{"compound": "wurtzite MgSe", "space_group": "P63mc", "system": "-2% biaxial strain in the (0001) plane", "method": "PBE0@PBE", "calculated smallest direct gap [eV]": 4.339, "measured": "unstrained MgSe (zinc blende, F-43m): band gap = 4.05 eV (300 K)"}
{"compound": "rutile germanium oxide", "system": "+1.5% biaxial strain in (001), no Poisson relaxation", "method": "GW (G0W0 from PBEsol)", "calculated smallest direct gap [eV]": 3.250, "measured": "unstrained GeO2 (rutile, P42/mnm): band gap = 4.68 eV (10 K, optical absorption)"}
{"compound": "zinc-blende gallium(III) arsenide", "system": "shear strain of +2.25% between the [110] and [001] directions", "method": "PBE+D3(BJ)", "calculated smallest direct gap [eV]": 0.326, "measured": "unstrained GaAs (sphalerite, F-43m): band gap = 1.43 eV (at Γ)"}
{"compound": "alpha-Zr2N2S", "system": "+3% biaxial strain in (0001), no Poisson relaxation", "method": "r²SCAN", "calculated smallest direct gap [eV]": 1.800}
{"compound": "zinc-blende ZnSe", "system": "biaxially strained by +2% in the (001) plane", "method": "GW (G0W0 from PBE)", "calculated smallest direct gap [eV]": 2.195, "measured": "unstrained ZnSe (zincblende, F-43m): band gap = 2.67 eV"}
{"compound": "LiBaAs", "space_group": "No. 187", "system": "at 1.5 GPa", "method": "WC", "calculated smallest direct gap [eV]": 0.462}
{"compound": "HfNiGe", "space_group": "F-43m", "system": "-1.2% biaxial strain in the (001) plane", "method": "GGA-PBEsol", "calculated smallest direct gap [eV]": 1.134}
{"compound": "TiSi2C3", "space_group": "No. 156", "system": "biaxially strained by +1.5% in the (0001) plane", "method": "HSE", "calculated smallest direct gap [eV]": 2.197}
{"compound": "ZnTe", "space_group": "F-43m", "method": "GW (G0W0 from PBEsol)", "calculated smallest direct gap [eV]": 2.235, "measured": "band gap = 2.26 eV (cubic, 300 K)"}
{"compound": "BeCdSSe", "space_group": "P3m1", "system": "-2.25% biaxial strain in the (0001) plane", "method": "GW (G0W0 from PBE)", "calculated smallest direct gap [eV]": 1.691}
{"compound": "zinc-blende aluminium phosphide", "system": "at 1.5 GPa", "method": "r2SCAN+D3(BJ)", "calculated smallest direct gap [eV]": 4.114, "measured": "AlP (zincblende, F-43m) at ambient pressure: smallest direct gap = 3.62 eV (300 K, excitonic gap, photoluminescence)"}
{"compound": "half-Heusler lithium zinc phosphide", "system": "uniaxial strain ∥ [111]: -0.75%", "method": "HSE06@PBE", "calculated smallest direct gap [eV]": 2.590}
{"compound": "NaInSe2", "space_group": "No. 166", "system": "biaxially strained by +3.6% in the (0001) plane", "method": "r²SCAN", "calculated smallest direct gap [eV]": 1.517}
{"compound": "cristobalite-type boron arsenate", "system": "biaxially strained by +1% in the (001) plane", "method": "HSE", "calculated smallest direct gap [eV]": 7.131}
{"compound": "InAlP2", "space_group": "P3m1", "method": "PBE0@PBE", "calculated smallest direct gap [eV]": 3.060, "measured": "In0.5Al0.5P (zincblende random alloy, F-43m): smallest direct gap = 2.6 eV (film, low-temperature optical absorption)"}
{"compound": "delafossite copper(I) aluminate", "space_group": "No. 166", "system": "uniaxial strain ∥ [11-20]: +1.5%", "method": "TPSS", "calculated smallest direct gap [eV]": 2.624}